Simulation summary

Compound	Space group	Functional	Result	observed
PbV₂O₆ (lead(II) metavanadate)	C2/m	r²SCAN+rVV10	calculated band-gap energy 1.8 eV	PbV2O6 (Pnma): band gap 2.6 eV
Cu₂HgBr₂	I4/mmm	HSE06+D3	volume 24 Å³/atom	-
calcite-type AlBO3	R-3c	r²SCAN, of the electrons alone, at long wavelengths	linear birefringence 0.073; refractive index 1.743	-
Zn₂GaTe₃I	Cm	DFT (r2SCAN)	volume 32 Å³/atom	-
Li₆Mg₅In₄Cl₂₀	P2₁/c	hybrid DFT (HSE06)	calculated Eg^dir 4.37 eV	-
YCu2Si2	I4/mmm	DFT-PBEsol	resistivity of a square wire of width 8 nm at room temperature 25.7 μΩ cm	-
AuTlAs2	C2/m	DFT-PBEsol	formation energy -0.1 eV/atom	-
BiTeI (bismuth tellurium iodide)	P3m1	r²SCAN+D4	electric field gradient Vzz at the I site 11.71 10²¹ V/m²; asymmetry parameter of the electric field gradient at the iodine site 0.00; ¹²⁷I NQR frequency ν2 (±3/2 ↔ ±5/2) 58.40 MHz	-
MoTe2	P63/mmc	HSE06+D3	electronic contribution to the dielectric constant 16.49; wavenumber of the lowest optical phonon at the Γ point 38 cm⁻¹; wavenumber of the highest vibrational mode at the Brillouin zone center with TO–LO splitting 314 cm⁻¹	electronic permittivity 8.4 (2H, along c, 77 K, derived from reflectance at 1.6 um, liquid-nitrogen temperature)
AcNiSn	Pnma	DFT (r2SCAN)	magnetic moment 0.0 μB/atom	-
GeWO₄	C2/c	r²SCAN+D4	volume 13 Å³/atom	-
LaAcAl₂O₆	P4/mmm	DFT (r2SCAN)	ρ 7.65 g/cm3; ΔE vs. competing phases 3 meV/atom; cohesive energy (E_coh) 6.77 eV/atom	-
Os₂PtBe	P4mm	DFT (r2SCAN)	1/α at 30.4 nm (TDDFT) 16.4 nm; 1/α at 58.4 nm (TDDFT) 4.5 nm; 30.4 nm reflectivity calculated with time-dependent DFT 1.7 %; 58.4 nm reflectivity calculated with time-dependent DFT 29.6 %	-
RbYO₂	R-3m	r²SCAN+rVV10	magnetic moment 0.0 μB/atom	-
TlLaSe₂	P6₃/mmc	r²SCAN+rVV10	hole effective mass in the heaviest direction 0.50 mₑ; splitting between the top two valence bands at the VBM 0.88 eV; minimum CB to CB+1 separation ΔE_min around the CBM 0.00 eV; smallest energy separation to the next band among states near the valence band maximum 0.69 eV; energy of the lowest opposite-spin conduction state above the conduction band minimum 0.00 eV; energy separation between the VBM and the opposite-spin valence band edge 0.00 eV	-
PbReO₄Cl	P3m1	r²SCAN, static, by perturbation theory	static powder SHG coefficient 10.33 pm/V; maximum static SHG coefficient for parallel polarizations 15.52 pm/V	-